DFT results

[rVV10] C₁₂H₁₀Cl₂ZnN₂O₄ (P-1, no. 2), on the lattice of C12H10Cl2HgN2O4: computed smallest direct gap = 2.466 eV
[MS-PBEl] Y3Au2Ag3 (P-62m) (remark: doubtful: it includes the strain energy of another functional's geometry): formation energy = -0.6 eV/atom
[DFT-HSE06] Mg₄Zn₄S₇Se (P3m1, no. 156): electron effective mass = 0.22 m_e
[MS-PBEl] Zr₂TiCo₃Cu₆ (Cmmm, no. 65) (remark: doubtful: it includes the strain energy of another functional's geometry): energy relative to the Fmmm order = -0.350 meV/atom
[DFT-PBEsol] double perovskite Ba2MoNiO6 (Fm-3m) (remark: not the ground state): volume = 13 Å³/atom [measured: volume 13.03 Å³/atom (diffraction)]
[DFT-PBEsol] Li₂InBS₄ (Aem2, no. 39): formation energy = -0.8 eV/atom
[DFT-HSE06] Gd₂AgZn (P4/mmm, no. 123), +2% biaxial strain in the (001) plane: magnetic moment = 3.8 μB/atom
[WC] Ag₃BiSe₄ (Pc, no. 7): density of states within about 0.4 eV of the Fermi level = 0.606 states/eV per atom
[DFT-r2SCAN] NiBiNO (P4/nmm, no. 129) (remark: doubtful): formation energy = -0.2 eV/atom
[DFT-PBEsol] CrCoFe6 (I4/mmm) (remark: doubtful): density of states within about 0.2 eV of the Fermi level = 0.911 states/eV per atom, spin polarisation near the Fermi level = -44.04 %, largest spin moment on one atom = 2.325 μB, magnetocrystalline anisotropy (positive for an easy axis) = -0.009 meV/atom, magnetocrystalline anisotropy per volume (positive for an easy axis) = -0.140 MJ/m³, orbital moment of the most magnetic element = 0.045 μB
[DFT-HSE06] Ba2UCoO6 (Fm-3m): largest spin moment on one atom = 2.641 μB
[r2SCAN+D3(BJ)] hcp argon (remark: doubtful): hole mass (harmonic mean over directions) = 3.018 m_e
[PET-OMat-S (machine-learned potential)] Mn₃Cr₅Fe₃Si₅ (R3m, no. 160), -3% biaxial strain in the (0001) plane: energy relative to the unstrained cell = 25.39 meV/atom, mean in-plane stress, positive in tension = -12.57 GPa
[DFT-PBEsol] Zn₃CuO (Pm-3m, no. 221): bulk modulus = 106 GPa
[DFT-r2SCAN] Nb₃W₄Mo (I4/mmm, no. 139), at 5 GPa: change in volume = -1.851 %
[SevenNet-l3i5 (machine-learned potential)] NbWMo₂Rh₂ (Imm2, no. 44): formation energy = 0.0 eV/atom
[DFT-PBEsol] Fe5In (Cmmm): density of states within about 0.2 eV of the Fermi level = 0.874 states/eV per atom, spin polarisation near the Fermi level = -34.60 %, largest spin moment on one atom = 2.441 μB
[optPBE-vdW] Hf₂VTiO₈ (C222, no. 21): formation energy = -3.3 eV/atom
[DFT-r2SCAN] HfNb2MoC4 (C2/m), -1.5% uniaxial strain along [001]: density of states within about 0.2 eV of the Fermi level = 0.410 states/eV per atom, energy relative to the unstrained cell = 3.394 meV/atom, uniaxial stress, positive in tension = -6.450 GPa
[SevenNet-l3i5 (machine-learned potential)] aluminum arsenate (C222₁, no. 20), -2% biaxial strain in the (001) plane: volume = 16 Å³/atom [measured: unstrained AlAsO4 (P3121): volume 13.66 Å³/atom (diffraction)]
[DFT-r2SCAN] Hf₂Ni₂AlAs (I-42d, no. 122), +1% uniaxial strain along [001] (remark: doubtful): electron effective mass = 0.53 m_e
[rev-vdW-DF2] MoCl6 (P-31m), at 1 GPa: electron effective mass = 0.78 m_e
[PBEsol+SOC] MnO (Cm): largest spin moment on one atom = 4.137 μB, largest orbital moment on one atom, in size = 0.001 μB [measured: MnO (phase not stated): ordered moment 4.58 μB (for Mn, type-II antiferromagnetic phase)]
[DFT-PBEsol] Sr₂GeO₂S₂ (C2/m, no. 12): shear modulus (Hill average) = 37.37 GPa, Young's modulus (Hill average) = 95.42 GPa, Poisson's ratio (Hill average) = 0.277, longitudinal speed of sound in a polycrystal = 5.180 km/s, transverse speed of sound in a polycrystal = 2.877 km/s